DFT results

Calculations on InCuZnMgS<sub>4</sub> (space group I-4) with r²SCAN+D3(BJ)-ATM yield a volume of 20.9 Å³ per atom.
Calculations on Ru7Ir (space group Cmm2) with PBEsol yield a volume of 13.4 Å³ per atom.
With BLYP, we obtain for NbRh7 (space group Fm-3m) a volume of 15.2 Å³ per atom.
Calculations on RuV<sub>2</sub> (space group P4/mmm) with HSE06 yield a volume of 13.0 Å³ per atom.
With TM, we obtain for Zn<sub>2</sub>SSe (space group P-4m2) a volume of 20.8 Å³ per atom.
Calculations on BiLiRb<sub>2</sub>Cl<sub>6</sub> (space group Fm-3m) with r2SCAN yield a volume of 28.6 Å³ per atom.
With PET-MAD-S 1.6+D3(BJ) (machine-learned potential), we obtain for Ga8Sb3As5 (space group I-4m2) a volume of 24.6 Å³ per atom.
Calculations on In<sub>3</sub>CuSb<sub>2</sub>Te<sub>2</sub> (space group P-4m2) (uniaxial strain ∥ [100]: -3%) with PET-OMAD-S (machine-learned potential) yield a volume of 31.8 Å³ per atom.
With r2SCAN, we obtain for YLiSSe (space group R3m) a volume of 21.7 Å³ per atom.
Calculations on InCu<sub>4</sub>Ca (space group F-43m) with WC yield a volume of 15.2 Å³ per atom.
With r2SCAN, we obtain for TaLaSr<sub>2</sub>O<sub>6</sub> (space group C2/m) a volume of 15.2 Å³ per atom.
Calculations on Hf3ZrN4 (space group Cmmm) with vdW-DF3-opt1 yield a volume of 11.6 Å³ per atom.
Calculations on Al<sub>2</sub>InP<sub>2</sub>Sb (space group Cm) with PBEsol yield a volume of 24.6 Å³ per atom.
With HISS, we obtain for MoSiGe (space group P3<sub>2</sub>12) ((0001) plane strained biaxially by +0.75%) a volume of 13.9 Å³ per atom.
With PBEsol+D3(BJ), we obtain for GaBNAs (space group P-6m2) (pressure: 2 GPa) (remark: doubtful: it relaxed to a cell whose proportions differ from the given one's by over 8%) a volume of 14.3 Å³ per atom.
Calculations on Zn<sub>2</sub>AuTi (space group F-43m) with LAK yield a volume of 16.1 Å³ per atom.
Calculations on Hg3ZnSe4 (space group R3m) with PBEsol yield a volume of 27.2 Å³ per atom.
With LDA, we obtain for Al3As2N (space group Cmc21) a volume of 17.2 Å³ per atom.
Calculations on Gd<sub>3</sub>C (space group Immm) with PET-OMat-S (machine-learned potential) yield a volume of 26.3 Å³ per atom.
With AM05, we obtain for LiAu<sub>3</sub>Y<sub>4</sub> (space group P4/mmm) a volume of 23.0 Å³ per atom.
Calculations on Al2GeS (space group I-42d) with HISS yield a volume of 21.7 Å³ per atom.
With optB86b-vdW, we obtain for InGa<sub>2</sub>NSb<sub>2</sub> (space group Imm2) a volume of 23.8 Å³ per atom.
Calculations on LaRb<sub>3</sub>Cl<sub>6</sub> (space group R-3) with HISS yield a volume of 38.5 Å³ per atom.
With LDA, we obtain for Ge<sub>5</sub>SSe<sub>3</sub>Te (space group R3m) a volume of 21.8 Å³ per atom.
With HSE06, we obtain for In2Ga2NSb3 (space group P3m1) a volume of 26.7 Å³ per atom.
With PBEsol+D3, we obtain for In2GaAlN2P2 (space group Amm2) a volume of 17.4 Å³ per atom.
Calculations on Gd2MnNi2 (space group Immm) with r2SCAN yield a volume of 19.1 Å³ per atom.
Calculations on Pt<sub>4</sub>Rh<sub>3</sub>Ru (space group P4/mmm) with PET-OMAD-S (machine-learned potential) yield a volume of 14.5 Å³ per atom.
Calculations on PdPtFe<sub>2</sub> (space group P4/mmm) ((001) plane strained biaxially by +0.8%) with EAM (force field) yield a volume of 13.0 Å³ per atom.
With PET-OMAD-S (machine-learned potential), we obtain for Cu2CdGeS2Se2 (space group Fmm2) (-2.4% biaxial strain in the (001) plane) a volume of 20.6 Å³ per atom.
As measured, unstrained MgGeO3 (C2/c) has a volume of 10.88 Å³/atom (293 K, diffraction). With SevenNet-0+D3(BJ) (machine-learned potential), we obtain for MgGeO<sub>3</sub> (space group P2<sub>1</sub>/m) ((001) plane strained biaxially by +1.2%) a volume of 12.3 Å³ per atom.
With r2SCAN, we obtain for Pd<sub>5</sub>NiTa<sub>4</sub> (space group Cmmm) a volume of 15.5 Å³ per atom.